Task: estimate the r²SCAN+rVV10 result for HgSn2As2 (R-3m).
Answer: volume 25.4 Å³/atom

Q: What does r2SCAN meta-GGA give for InIrSr₄ (C2/c, monoclinic)?
A: The volume is 35.2 Å³/atom.

Task: estimate the r²SCAN+rVV10 result for Sc₂Ca₃S₅ (C2/m, monoclinic).
Answer: volume 20.3 Å³/atom

Task: estimate the HSE06+D3 result for AgBiO2 (Pca21).
Answer: volume 15.8 Å³/atom

Task: estimate the r2SCAN meta-GGA result for Al₃MgAs₃Te (Pmn2₁, orthorhombic).
Answer: volume 25.4 Å³/atom

Task: estimate the HSE06 hybrid DFT result for Au₅Gd₃O₁₂ (P1̄, triclinic).
Answer: volume 13.4 Å³/atom

Q: What does r²SCAN0 give for ReRb₃O₅ (P2₁2₁2₁, orthorhombic)?
A: The volume is 22.0 Å³/atom.

Task: estimate the r2SCAN meta-GGA result for Li₄C₄Bi (P3m1, trigonal).
Answer: volume 14.2 Å³/atom

Q: What does r²SCAN+rVV10 give for N₂S₄O₂ (P1̄, triclinic)?
A: The volume is 18.1 Å³/atom.

Q: What does HSE06 hybrid DFT give for InAuO₂ (R3̄m, rhombohedral)?
A: The volume is 14.7 Å³/atom.

Q: What does r2SCAN meta-GGA give for rutile-type BeF₂?
A: The volume is 7.5 Å³/atom.
As measured, BeF2 (P6222) has a volume of 12.43 Å³/atom (diffraction).

Task: estimate the r²SCAN+U result for TiCuO₃ (Cc, monoclinic).
Answer: volume 10.3 Å³/atom